formula, space group, case, method, remark, result, measured
RbNiC₂N₂Cl, "I4/mmm, No. 139", "neutral antisite chlorine on the nitrogen sublattice, 28-atom simulation cell", HSE06 hybrid DFT, -, computed maximum bandgap in the neighbourhood of the Fermi energy 1.303 eV; computed occupied-unoccupied gap 1.303 eV; net spin magnetisation per cell 4 Bohr magnetons; largest local magnetic moment (spin contribution) 1.725 Bohr magnetons, -
V₆Ga₂C, "I4/mmm, No. 139", "(101)-oriented surface, film 17.6 angstroms in thickness", r2SCAN meta-GGA, -, surface energy 2.45 J m-2, -
Na₂CaSnBr₆, "R3, No. 146", "mercury incorporated on the sodium sublattice (site 2 of 2), substitution level 1/6", PBEsol+D3(BJ), -, substitution energy 3.61 eV, -
HfZrN, P3m1, "(11-20) surface, 8.1 Å film", mBEEF, -, density of states within about 0.2 eV of the Fermi energy 0.635 states/eV per atom, -
Sc4Rh2PtGa, R-3m, "Zn substituting for Ga, 1 in 4", r2SCAN meta-GGA, -, density of states within about 0.4 eV of the Fermi energy 0.502 states/eV per atom, -
B2 CoFe, "Pm3̄m, No. 221", "rhenium incorporated on the cobalt sublattice, substitution level 1/16", PBEsol+DMFT, -, max. long-lived d moment (PM state) 2.404 Bohr magnetons; max. d-shell μ_inst 2.679 Bohr magnetons, -
clinopyroxene CaZnGe₂O₆, "C2/c, No. 15", -, PET-OMat-S (machine-learned potential), -, volume 12.5 Å^3/atom, "volume 12.01 Å³/atom (298 K, diffraction)"
CsK₂CoO₂, "I4/mmm, No. 139", "neutral vacant oxygen site, 30 atoms per supercell, pure elements as reference", GGA-PBEsol, -, formation energy 5.62 eV, -
HfCl₂Br₂, "P2/c, No. 13", "selenium incorporated on the bromine sublattice, substitution level 1/12", GGA-PBEsol, doubtful: it includes the strain energy of another functional's geometry, substitution energy 2.53 eV, -
Sc2ZrIn, I4/mmm, -, HSE06 hybrid DFT, doubtful: it includes the strain energy of another functional's geometry, formation energy per atom -0.24 eV atom⁻¹, -
ScHf₃Zn₈, "P3m1, No. 156", "neutral antisite zinc on the hafnium sublattice (next to 3 Hf, 1 Sc and 12 Zn), 36 atoms per supercell, pure elements as reference", r²SCAN+SOC, doubtful: it includes the strain energy of another functional's geometry, formation energy 0.39 eV, -
ReO3, P6/mmm, "(10-10) surface, 15.4 Å film", r2SCAN meta-GGA, -, density of states within about 0.2 eV of the Fermi energy 0.220 states/eV per atom, -